DFT results

In the lab, ScBiO3 (C2) shows a volume of 13.73 Å³/atom (diffraction). According to PBEsol, ScBiO3 (R32) has a volume of 14 Å³/atom.
According to PBE, Er3Y7FeIn3 (P63/mmc) has a lattice constant a of 9.694 Å and a lattice constant c of 9.666 Å.
In the lab, unstrained HgTe (coloradoite, F-43m) shows a density of 8.07 g/cm³ (natural mineral, specific gravity). According to PBE, wurtzite HgTe (+1.2% (11-20) biaxial strain) has a lattice constant a of 4.731 Å, a lattice constant c of 7.810 Å, a density of 7.285 g/cm³, a mean distance to the nearest neighbour of 2.889 Å, a shortest distance from Hg to its first shell of neighbours of 2.889 Å and a longest distance from Hg to its first shell of neighbours of 2.909 Å.
At the MACE-MPA-0 (machine-learned potential) level, Fe2Pt2Co3 (I4/mmm) (+1.5% (100) biaxial strain) shows an energy relative to the unstrained cell of 6.887 meV/atom and a mean in-plane stress, positive in tension of 5.636 GPa.
At the LDA level, ordered PtGe0.25Si0.75 (Pm) (remark: doubtful: it includes the strain energy of another functional's geometry) shows a formation energy of -0.6 eV/atom.
At the PBEsol level, ordered W0.25Mo0.75N (Cmce) (remark: doubtful: it includes the strain energy of another functional's geometry) shows a formation energy of -0.6 eV/atom.
At the PET-OMAD-S (machine-learned potential) level, ordered Al0.5Ga1.5O3 (Cm) (-1% (010) biaxial strain) shows an energy relative to the unstrained cell of 2.469 meV/atom and a mean in-plane stress, positive in tension of -3.907 GPa.
At the LDA level, Cd4ZnS5 (Imm2) shows a mean electron effective mass of 0.10 m_e.
According to r2SCAN+D3(BJ), Na2GeO3 (Cmc21) has a computed band gap of 3.8 eV.
According to r²SCAN, CoPtAl2 (Fm-3m) has an elastic constant C12 of 142.6 GPa, an elastic constant C44 of 120.5 GPa, a largest spin moment on one atom of 1.324 μB, a Poisson's ratio (Hill average) of 0.285, a longitudinal speed of sound in a polycrystal of 5.610 km/s and a transverse speed of sound in a polycrystal of 3.076 km/s.
According to PBEsol, SnGeSb4Te8 (Cm) (-1.2% (001) biaxial strain) has a longest distance from Sn to its first shell of neighbours of 3.331 Å and a strain normal to the (001) plane of 0.853 %.
At the MACE-MPA-0 (machine-learned potential) level, HfZr2GeO8 (I-4) (-0.5% (001) biaxial strain) shows an energy relative to the unstrained cell of 0.801 meV/atom and a mean in-plane stress, positive in tension of -2.282 GPa.
According to r²SCAN, BTaC2 (R3m) (remark: doubtful: it includes the strain energy of another functional's geometry) has a formation energy of 0.5 eV/atom.
According to PBE+D3(BJ), MoSSe (P-6m2) has a volume of 18 Å³/atom.
Measurements on Ge0.25Si0.75 (diamond-type random alloy, Fd-3m) find a highest zone-centre phonon of 502 cm⁻¹ (film, 300 K, Raman scattering). At the GFN1-xTB (tight binding) level, ordered Ge0.25Si0.75 (P-4m2) (remark: without LO-TO splitting) shows a highest zone-center phonon frequency of 436 cm-1.
At the GFN1-xTB (tight binding) level, beta-SiC (+3% (111) biaxial strain) shows an energy relative to the unstrained cell of 29.43 meV/atom and a mean in-plane stress, positive in tension of 13.26 GPa.
In the lab, Fe2AlB2 (Cmmm) shows an ordered moment of 1.22 μB (for Fe, 5 K, SQUID saturation magnetization per Fe atom). According to r2SCAN+rVV10, Fe2AlB2 (Cmmm) has a density of states within about 0.2 eV of the Fermi level of 0.174 states/eV per atom, a spin polarisation near the Fermi level of 37.35 % and a largest spin moment on one atom of 1.570 μB.
According to PBE, CoPdSi2 (P21/m) has a computed band gap of 0.0 eV.
At the PBEsol level, HfW2TiSi8 (Amm2) shows a volume of 14 Å³/atom.
At the mBJ level, MgZn3S3Se (R3m) shows a mean electron effective mass of 0.27 m_e.
At the r2SCAN+rVV10 level, ZnGeP2 (I-42d) (at the lattice parameters of CdGeP2) shows a mean electron effective mass of 0.08 m_e.
According to vdW-DF-C09, CdZn5O6 (P3m1) has a volume of 13 Å³/atom.
According to SCAN, ordered In1.5Ga0.5O3 (R3) has a mean electron effective mass of 0.18 m_e.
According to CHGNet 0.3.0 (machine-learned potential), ordered Hg0.5Zn0.5S (R3m) has a volume of 23 Å³/atom.